First-principles data

## monoclinic NbAs2 in C2/m, -1% (100) biaxial strain
DFT (r2SCAN) results
unit-cell parameter a: 9.379 Å
lattice parameter b: 3.381 Å
unit-cell parameter c: 7.758 Å
density ρ: 7.495 g/cc
mean distance to the closest neighbouring atom: 2.604 Å
shortest bond length from As to its first coordination sphere: 2.447 Å
experimental value: NbAs2 (C2/m): a = 9.354, b = 3.381, c = 7.799 Å (on the paper's own axes); unstrained NbAs2 (monoclinic, C2/m): density = 7.41 g/cm³